Computed values

| formula | symmetry | system | functional | remark | maximum site-projected spin moment [μB] | observed |
|---|---|---|---|---|---|---|
| rhombohedral Ni₃SO₆ | R3 | ferromagnetic configuration | optB88-vdW | - | 1.599 | - |
| grattarolaite (Fe₃PO₇) | R3m | - | r²SCAN | not the ground state | 3.857 | ordered moment 4.3 μB (rhombohedral, non-centrosymmetric, powder, for Fe) |
| TiVO4 | I-4m2 | started as Pmn21 | HSE06 | - | 0.868 | - |
| rhombohedral Eu₂GaAl₃ | R3̄m | - | PBE | - | 6.711 | - |
| Ag2NiV3O10 | Pm | - | PBE+U | - | 1.780 | - |
| brucite-type MnH₂O₂ | - | - | HSE06 | not the ground state | 4.296 | ordered moment 4.95 μB (for Mn, at a low temperature) |
| tetragonal RuFe₄B₂P | I4/mcm | - | PBE | - | 1.810 | - |
| orthorhombic MgTl₂CrF₇ | Ima2 | - | PBE+U | - | 2.910 | - |
| cubic elpasolite Rb₂KCrF₆ | - | - | PBE | - | 2.384 | - |
| monoclinic Na₃VP₂O₈ | C2/c | - | PBE+U | - | 1.890 | - |
| tetragonal WCrO₆ | P4/mmm | under biaxial strain of -1% in the (001) plane | WC | doubtful | 0.123 | - |
| VNBr | Cmmm | at 6 GPa | HSE06 | - | 1.209 | - |